MACE-MPA-0 (machine-learned potential) run on InScPI [P4mm] (remark: doubtful: it includes the strain energy of another functional's geometry) finished: heat of formation = -0.6 eV atom⁻¹
GGA-PBEsol run on Au2CuIn3Sn6 [P3m1], +0.8% biaxial strain in the (0001) plane finished: density of states within about 0.4 eV of the Fermi energy = 0.446 states/eV per atom, half-trace of the in-plane stress tensor (compression negative) = 0.712 GPa
GGA-PBE run on Cu2InSn [P4/mmm] finished: average electron speed at the Fermi level = 10.31 10⁵ m/s
GGA-PBEsol run on In2CuSn [P21/m] finished: mean distance between the indium site and the 12 closest atoms = 3.266 Å
GGA-PBEsol run on 3C-silicon carbide finished: theoretical lowest direct bandgap = 4.454 eV [expt.: smallest direct gap = 6.0 eV (3C, 298 K)]
DFT-LDA run on CoAuCuIn [F-43m] (remark: doubtful) finished: magnetization M = 0.1 μB/atom
r²SCAN+D3(BJ) run on ordered Sn0.875Si0.125 [P3m1] (remark: doubtful: it includes the strain energy of another functional's geometry) finished: heat of formation = 0.1 eV atom⁻¹
GGA-PBEsol run on Ba3B2N4 (barium nitridoborate) [P212121] (remark: doubtful) finished: hole eff. mass (directional harmonic avg.) = 3.969 mₑ
GGA-PBEsol run on AlVC2 [P3m1], +2% uniaxial strain along [0001], other dimensions held finished: average nearest-neighbor distance ⟨d_NN⟩ = 1.966 Å, minimum first-shell distance around C = 1.906 Å, longest C–neighbour distance in the first coordination sphere = 2.199 Å
PW91 run on RbCuAlN2 [P-4m2], +1.5% biaxial strain in the (001) plane, other dimensions held finished: density of states within about 0.2 eV of the Fermi energy = 0.595 states/eV per atom
GGA-PBE run on V6O13 (hexavanadium tridecaoxide) [C2/m], -1.5% biaxial strain in the (001) plane finished: magnetization M = 0.2 μB/atom
rev-vdW-DF2 run on ordered ReS1.5Se0.5 [P3m1], on the lattice of W2S3Se finished: magnetization M = 0.0 μB/atom
HSE run on AlTaO4 [P-4m2] finished: theoretical band-gap energy = 4.4 eV
GGA-PBE run on MgPdF4 [Cmmm], on the lattice of MgNiF4 finished: average nearest-neighbor distance ⟨d_NN⟩ = 1.953 Å, mean distance between the palladium site and the 6 closest atoms = 2.109 Å
HSE run on MgZn3Te4 [Amm2], +1.5% biaxial strain in the (001) plane, other dimensions held finished: theoretical lowest direct bandgap = 2.004 eV [expt.: unstrained MgZn3Te4 (alloy, F-43m): band gap = 2.4 eV (UV-vis-NIR transmittance)]
DFT-LDA run on ordered Al2Hf0.5Ti0.5O5 [Amm2] finished: theoretical band-gap energy = 3.1 eV
GGA-PBE run on L11 PtCu [R-3m] finished: density of states within about 0.2 eV of the Fermi energy = 0.432 states/eV per atom, average electron speed at the Fermi level = 7.294 10⁵ m/s
GGA-PBE run on Pb2HfSnO6 [P4/mmm] finished: theoretical lowest direct bandgap = 2.213 eV
GGA-PBEsol run on InAl5As6 [P3m1] (remark: doubtful) finished: static dielectric constant = 12
DFT-LDA run on ZnTe [F-43m] finished: B_0 = 56 GPa [expt.: bulk modulus = 51 GPa (cubic ZnS type, mean cation polyhedral modulus, equals crystal's by symmetry)]
RPBE run on HfZrCrN3 [P3m1] finished: magnetization M = 0.4 μB/atom
PET-OMat-S (machine-learned potential) run on VTaC2 [I41/amd], +1% uniaxial strain along [100] finished: ΔE vs. the undeformed cell = 1.643 meV atom⁻¹, tension-positive uniaxial stress = 5.115 GPa
MACE-MPA-0 (machine-learned potential) run on GaNbO4 (gallium niobate) [C2/m] finished: mean atomic volume = 13 Å^3/atom [expt.: GaNbO4 (C2): volume = 12.59 Å³/atom (diffraction)]
GGA-PBEsol run on ordered Ge0.2Si0.8 [C2/m] finished: B_0 = 89 GPa
r²SCAN+rVV10 run on YSc4GaN6 [Cm] finished: heat of formation = -1.8 eV atom⁻¹
GFN1-xTB (tight binding) run on Ge5Si3 [P3m1], -1.6% uniaxial strain along [11-20] finished: ΔE vs. the undeformed cell = 2.102 meV atom⁻¹, tension-positive uniaxial stress = -1.764 GPa
PET-OMat-S (machine-learned potential) run on ordered CdSe0.5Te0.5 [C2/m] (remark: doubtful: it includes the strain energy of another functional's geometry) finished: heat of formation = -0.3 eV atom⁻¹
GGA-PBE run on SrMnS3 [P63mc] finished: magnetization M = 0.6 μB/atom
GGA-PBE run on PtRuGeSi [Pm] finished: heat of formation = -0.5 eV atom⁻¹
GGA-PBEsol run on BaZrS3 (barium zirconium sulfide) [P63/mmc], on the lattice of BaZrSe3 finished: theoretical lowest direct bandgap = 0.254 eV [expt.: unstrained BaZrS3 (orthorhombic perovskite, Pnma): band gap = 1.96 eV (single crystal, 80 K, photoluminescence)]
MACE-MPA-0 (machine-learned potential) run on CaRuO3 (calcium ruthenium trioxide) [I4/mcm] finished: mean atomic volume = 12 Å^3/atom [expt.: CaRuO3 (Pnma): volume = 11.29 Å³/atom (diffraction)]
MACE-MPA-0 (machine-learned potential) run on CoAu2CdZn4 [R-3m] finished: heat of formation = 0.0 eV atom⁻¹